Computed values

CaAs (space group P-62m) by r2SCAN+rVV10 => theoretical density 3.68 g/cm^3, energy above the convex hull of competing phases -35 meV/atom, cohesive energy of the solid 3.94 eV/atom
BiAlTeCl₄ (space group I-4, tetragonal) by HSE06 hybrid DFT => calculated bandgap energy 2.8 eV
CaLa₂Bi₂ (space group P4/mbm, tetragonal), (310) facet by r2SCAN+rVV10 => work function 3.4 eV
Li₅BrCl₄ (space group R-3m, rhombohedral) by TDDFT on the F centre (PBE0, in an embedded cluster) => band-averaged optical absorption energy of the F centre calculated with TD-DFT 3.37 eV, photon energy hν of the lowest F-centre band component (TDDFT) 2.97 eV, F-center band splitting (TDDFT) 0.60 eV
MoSeS (space group P63mc) by HSE06+D3 => volume per atom 18 Å3/atom
K2PdAs2 (space group Cmcm) by r2SCAN+rVV10 => theoretical density 4.05 g/cm^3, energy above the convex hull of competing phases -68 meV/atom, cohesive energy of the solid 3.09 eV/atom
BiGaO₄ (space group P2/c, monoclinic) by HSE06 hybrid DFT => calculated bandgap energy 1.1 eV
discandium carbide (space group R-3m, rhombohedral), (10-17) facet by r2SCAN meta-GGA => work function 3.1 eV
Sr₂FePdO₆ (space group R-3, rhombohedral) by a search for hops corrected in HSE06 (with a learned potential, which alone relaxed some or all structures) (remark: here with no correction for the supercell's size) => activation energy for oxygen migration by the vacancy mechanism along the most favourable path, calculated with HSE06 0.94 eV
CuAlTeS (space group Cc, monoclinic) by r2SCAN+rVV10 => total magnetic moment per atom 0.0 Bohr magnetons per atom
MoCr₇ (space group R-3m, rhombohedral) by DFT (PBEsol) => G-modulus 126 GPa, Young's modulus (Y) 329 GPa
Y7Pt3 (space group P63mc) by r2SCAN meta-GGA => volume per atom 27 Å3/atom
LaSc₂Si₄ (space group Immm, orthorhombic), (114) facet by r2SCAN meta-GGA => work function 3.6 eV
TaNb₃C₄ (space group Cmmm, orthorhombic), (201) facet by r2SCAN meta-GGA => work function 3.6 eV
chalcopyrite CuBSe2 (space group I-42d), (110) surface by HSE06, as a correction to r2SCAN+rVV10 => IP (HSE06, most stable facet) 5.37 eV, depth of the HSE06 conduction band minimum below the vacuum level 3.01 eV
MnIn₂₄Si₁₁S₃₆ (space group P1, triclinic) by r2SCAN+rVV10 (remark: the magnetic order is undecided) => total magnetic moment per atom 0.1 Bohr magnetons per atom
GdCd₂Sn (space group P4/mmm, tetragonal), (001) facet by RPBE => adsorption energy of COOH calculated with the RPBE functional -1.03 eV, adsorption energy of HCOO calculated with the RPBE functional -2.81 eV, DFT-RPBE adsorption energy of COOH relative to that of HCOO 1.780 eV
KLaSe₂ (space group R-3m, rhombohedral) by r2SCAN meta-GGA => volume per atom 32 Å3/atom
AlTaO4 (space group Pbcn) by DD-r2SCANH with spin-orbit coupling => DD-r²SCANH direct–fundamental gap difference E_g,dir − E_g 0.04 eV
HfTeS (space group P-3m1, trigonal) by rev-vdW-DF2 => calculated bandgap energy 0.0 eV
Ruddlesden-Popper Ba2PbO4 (space group I4/mmm) by RPA on RPBE's orbitals, for r2SCAN+rVV10's lowest face => RPA surface energy 0.69 J m-2
Ba₃Sb₂O₆ (space group P-1, triclinic), (001) facet by r2SCAN meta-GGA => surface energy γ 0.1 J m-2
ZnInGaO4 (space group R3m) by QSGW with the vertex => vertex-corrected QSGW band gap 4.34 eV, smallest direct gap in vertex-corrected quasiparticle self-consistent GW 4.34 eV [experimental value: ZnInGaO4 (R-3m): band gap = 3.27 eV (powder, optical gap), band gap = 3.5 eV (single crystal)]
Sb₃AsTe₃ (space group R3m, rhombohedral) by r2SCAN meta-GGA => total magnetic moment per atom 0.0 Bohr magnetons per atom
Na3Cu2H6 (space group I4/mmm) by r2SCAN meta-GGA => total magnetic moment per atom 0.0 Bohr magnetons per atom
BiSb₃Se₆ (space group P2₁/m, monoclinic), (001) facet by r2SCAN+rVV10 => surface energy γ 0.2 J m-2
RbNa₅Bi₂ (space group P3m1, trigonal) by r2SCAN+rVV10 => volume per atom 34 Å3/atom
Ta₄FeP (space group P4/mcc, tetragonal) by r2SCAN meta-GGA => G-modulus 119 GPa, Young's modulus (Y) 303 GPa
BaB2Se6 (space group Cmce) by r2SCAN+rVV10 => ΔH_f -0.7 eV/atom
Tl₂₄Zn₇GeCl₄₀ (space group I-4m2, tetragonal), (112) facet by r2SCAN meta-GGA (remark: perhaps lowered by a distortion) => surface energy γ 0.1 J m-2
Ir₂S₇ (space group P2₁/m, monoclinic), neutral V_{S}, S-rich growth conditions by r2SCAN+rVV10 => formation enthalpy 0.9 eV
Cd₂ZnTe₃ (space group Imm2, orthorhombic) by HSE06 hybrid DFT => calculated minimum vertical gap between the valence and conduction bands 1.66 eV